DFT results

Crystal & Space group & Case & Theory & Remark & Result & experiment \\
\hline
SnGe$_{5}$C$_{6}$ & No. 8 & - & PET-OMAD-S (machine-learned potential) & - & VRH shear modulus G 124.4 GPa; Young's modulus E in the Hill approximation 299.1 GPa; highest Γ-point phonon frequency of the simulation cell 759.9 1/cm; Poisson's ratio (Voigt–Reuss–Hill average) 0.202; empirical Vickers hardness estimate 18.78 GPa; longitudinal sound speed in the polycrystalline material 7.385 km s⁻¹ & - \\
Hf$_{4}$Ti$_{3}$IrSi$_{8}$ & No. 6 & - & r2SCAN meta-GGA & - & lattice parameter along the a axis 6.561 Å; lattice parameter b 3.757 Å; lattice constant c 10.17 Å; crystal density 8.445 g/cm^3; ⟨d$_{NN}$⟩ 2.519 Å; conventional-cell β 91.02 degrees & - \\
Al$_{10}$GaInAs$_{12}$ & #38 & - & SevenNet-l3i5 (machine-learned potential) & - & bulk elastic modulus 63 GPa & - \\
ordered Mg$_{0.5}$Cd$_{0.5}$Se (110) surface & No. 122 & 17.0 Å slab & MACE-MPA-0 (machine-learned potential) & - & surface energy 0.4 J m⁻² & - \\
Mn$_{3}$Ir & No. 194 & - & PET-OMat-S (machine-learned potential) & - & V/N 12 Å³/atom & - \\
ZrGeO4 & I-4m2 & (100) surface, 3.9 Å film & HSE06@PBE & - & calculated E$_{g}$ 4.9 eV & - \\
AgAl$_{5}$ (100) surface & No. 12 & 14.1 Å slab & DFT (PBE) & - & E$_{vac}$ − E$_{F}$ 4.0 eV & - \\
CdCl2 & R-3m & sheet, 4 layers & HSE06@PBE & - & calculated E$_{g}$ 4.9 eV & bulk CdCl2 (R-3m): band gap 6.4 eV (single crystal, near-normal-incidence reflectance) \\
HfSiO4 & I41/amd & - & AM05 & - & calculated E$_{g}$ 5.3 eV & HfSiO4 (amorphous): band gap 6.0 eV \\
NaSbSe2 & Fd-3m & - & revPBE+D3(BJ) & - & calculated E$_{g}$ 1.0 eV & NaSbSe2 (Fm-3m): band gap 1.3 eV (298 K, approximate) \\
ordered Mg$_{0.25}$Zn$_{0.75}$O & No. 215 & - & DFT (PBE) & - & lattice parameter along the a axis 4.615 Å & - \\
body-centered cubic Li & - & Y$_\text{Li}$, 1-in-54 replacement & DFT-LDA & - & average DOS within approximately ±0.4 eV of the Fermi level 0.534 states/eV per atom & - \\
CdTiO3 & Imma & neutral Ti vacancy, 40-atom cell & DFT (PBEsol) & - & mean outward displacement of first-shell atoms from the defect site 0.126 Å; greatest distance moved by any host atom 0.415 Å & - \\
TiPdSi$_{2}$ (001) surface & No. 11 & 13.7 Å slab & DFT (PBE) & doubtful: it includes the strain energy of another functional's geometry & surface energy 1.8 J m⁻² & - \\
Te & Pm-3m & (001) surface, 9.6 Å film & DFT (PBE) & - & surface energy 0.1 J m⁻² & - \\
B1 ZrN & - & neutral O$_\text{i}$, Zr-rich limit, 32-atom supercell & MACE-MPA-0 (machine-learned potential) & - & energy of formation -0.3 eV & - \\
BN & Fmm2 & sheet, 4 layers & LDA (VWN) & - & calculated E$_{g}$ 3.5 eV & BN (hexagonal, P63/mmc): band gap 5.9 eV (monolayer, 298 K, approximate value) \\
SnSi6Ge7 & C2 & - & DFT (PBEsol) & - & VRH shear modulus G 52.74 GPa; Young's modulus E in the Hill approximation 128.5 GPa & - \\
InGaPAs & P3m1 & - & DFT (PBE) & - & bulk elastic modulus 58 GPa & - \\
ZrSnS4 & P2/m & - & PET-OMat-S (machine-learned potential) & doubtful: it includes the strain energy of another functional's geometry & ΔH$_{f}$ -0.9 eV/atom & - \\
Sc4InGa3N8 & P2/m & - & r2SCAN meta-GGA & - & electron effective mass m* 0.17 m_e & - \\
ordered AlP$_{0.25}$As$_{0.75}$ & No. 25 & - & DFT (PBEsol) & doubtful & hole conductivity effective mass (directional harmonic mean) 0.257 m_e & - \\
TaMoN & P4/nmm & (100) surface, 4.6 Å film & r2SCAN meta-GGA & - & calculated E$_{g}$ 0.0 eV & - \\
eta-AuSn4 & Ccce & (001) surface, 6.5 Å film & DFT (PBEsol) & - & E$_{vac}$ − E$_{F}$ 4.1 eV & - \\
WReMoS6 & - & sheet & DFT-LDA & doubtful: it includes the strain energy of another functional's geometry & mixing energy relative to isostructural WMo$_{2}$S$_{6}$ and WRe$_{2}$S$_{6}$ sheets 2.413 meV/atom & - \\
ZnSnN$_{2}$ & No. 160 & S$_\text{N}$ (next to 3 Sn and 1 Zn), 1-in-14 replacement & SevenNet-0 (machine-learned potential) & - & substitution energy 0.1 eV & - \\
Y2ScInN4 & R-3m & (11-20) surface, 8.3 Å film & r2SCAN+SOC & doubtful: it includes the strain energy of another functional's geometry & surface energy 2.3 J m⁻² & - \\
ScInO$_{3}$ & No. 155 & neutral In$_\text{i}$, supercell size: 40 atoms & DFT (PBEsol) & - & greatest distance moved by any host atom 0.606 Å & - \\
BSbO4 & I-4 & neutral B vacancy, 24-atom cell & r2SCAN meta-GGA & - & mean outward displacement of first-shell atoms from the defect site 0.269 Å; greatest distance moved by any host atom 0.710 Å & - \\
InCu$_{3}$O$_{2}$ & No. 166 & - & DFT (PBE) & without LO-TO splitting & ω$_{max}$(Γ) 594 1/cm & - \\
ordered W$_{0.5}$Mo$_{1.5}$N & No. 25 & - & r2SCAN meta-GGA & - & average DOS within approximately ±0.4 eV of the Fermi level 0.584 states/eV per atom & - \\
La$_{4}$HfZr$_{2}$O$_{12}$ & No. 148 & - & DFT (PBE) & - & hole conductivity effective mass (directional harmonic mean) 1.116 m_e & - \\